Calculated properties

formula & space group & functional & V/N [Å³/atom] & measured \\
\hline
Ba2AuHfTe5 & Cmc21 & r²SCAN+rVV10 & 33.6 & - \\
Rb$_2$NpPuO$_6$ & #225 & r²SCAN+U & 16.1 & - \\
Fe$_6$CoPt$_{12}$ & #148 & r²SCAN & 14.4 & - \\
KTlRhF6 & P312 & r²SCAN & 18.3 & - \\
LaYMg2 & Fm-3m & r²SCAN & 29.6 & - \\
LaIrO$_4$ & #14 & r²SCAN & 13.3 & - \\
CsHoCdTe3 & Cmcm & r²SCAN+rVV10 & 36.6 & volume = 36.72 Å³/atom (293 K, diffraction) \\
ErYMgS$_4$ & #74 & r²SCAN & 24.4 & - \\
Ti8MoSb2 & Immm & r²SCAN & 17.9 & - \\
Li$_3$GaRh$_2$O$_6$ & #12 & r²SCAN & 9.2 & - \\
TaNb$_3$W$_2$Mo$_6$ & #71 & r²SCAN & 16.4 & - \\
LiBa$_2$AuSb$_2$ & #187 & r²SCAN+rVV10 & 31.0 & - \\
Sr2Pd3CuAl4 & P-4m2 & r²SCAN & 19.9 & - \\
ScMgPtGa & F-43m & r²SCAN & 17.2 & - \\
Sr$_2$MgPt$_4$As$_3$ & #115 & r²SCAN & 20.0 & - \\
Zr$_2$Pd$_2$In & #127 & r²SCAN & 19.3 & - \\
LaIrAuAl$_5$ & #44 & r²SCAN & 18.9 & - \\
B2 MgHg & - & r²SCAN & 20.5 & volume = 20.35 Å³/atom (diffraction) \\
Hg2Sb3Cl & C2/c & r²SCAN+rVV10 & 30.6 & - \\
CsCdScO$_3$ & #63 & r²SCAN & 16.4 & - \\
Mn$_2$VGa & #123 & r²SCAN & 13.9 & Mn2VGa (Fm-3m): volume = 14.15 Å³/atom (diffraction) \\
PaO$_2$I & #63 & r²SCAN+rVV10 & 23.6 & - \\
lawsonite (CaAl$_2$Si$_2$O$_7$(OH)$_2$·H$_2$O) & #63 & r²SCAN & 8.9 & volume = 8.89 Å³/atom (296 K, diffraction) \\
Sr3Rh4As4 & I-43m & r²SCAN & 20.9 & - \\
Sr$_2$CeTi$_2$O$_7$ & #139 & r²SCAN+U & 13.1 & - \\
Sr$_5$Mn$_3$O$_{12}$F & #176 & r²SCAN+U & 15.1 & - \\
C5H9CuNO5 & P-1 & r²SCAN+rVV10 & 9.1 & volume = 9.83 Å³/atom (193 K, diffraction) \\
CoFe(PO$_4$)$_2$ & #1 & r²SCAN+U & 11.8 & - \\
AcIrAsO & #129 & r²SCAN & 19.4 & - \\
Pr$_3$Co$_{11}$B$_4$ & #191 & r²SCAN & 12.4 & volume = 12.41 Å³/atom (diffraction) \\
Ag$_2$Ni$_2$RhO$_6$ & #12 & r²SCAN+U & 12.6 & - \\
LiTlSrO$_3$ & #11 & r²SCAN & 13.9 & - \\